As measured, unstrained GeO2 (rutile-type, P42/mnm) has a highest zone-centre phonon of 873 cm⁻¹ (300 K, micro-Raman spectroscopy). PBEsol predicts that GeO2 [Pna21] (-0.5% [100] uniaxial strain) (remark: without LO-TO splitting) has a highest optical phonon frequency at Γ of 912 cm⁻¹.

r2SCAN gives Br4Rb2Se [I4/mmm] (biaxial ε_∥ = +2%, (110) plane) (remark: without LO-TO splitting) a highest optical phonon frequency at Γ of 167 cm⁻¹.

r2SCAN predicts that AlCuSn [F-43m] (remark: without LO-TO splitting) has a highest optical phonon frequency at Γ of 210 cm⁻¹.

HSE06+D3(BJ) gives S2V3 [I4/mmm] (3 GPa) (remark: without LO-TO splitting) a highest optical phonon frequency at Γ of 446 cm⁻¹.

vdW-DF3-opt1 gives Br2Cl4Cs2Hf [C2/m] (remark: without LO-TO splitting) a highest optical phonon frequency at Γ of 306 cm⁻¹.

PET-MAD-S 1.6+D3(BJ) (machine-learned potential) gives HMgPRa [P3m1] (biaxial ε_∥ = -1%, (0001) plane) (remark: without LO-TO splitting) a highest optical phonon frequency at Γ of 1078 cm⁻¹.

SevenNet-l3i5 (machine-learned potential) predicts that In2Ni [Fm-3m] (remark: without LO-TO splitting) has a highest optical phonon frequency at Γ of 136 cm⁻¹.

PET-OMat-S (machine-learned potential) predicts that NbW2TiC4 [Cmm2] (remark: without LO-TO splitting) has a highest optical phonon frequency at Γ of 627 cm⁻¹.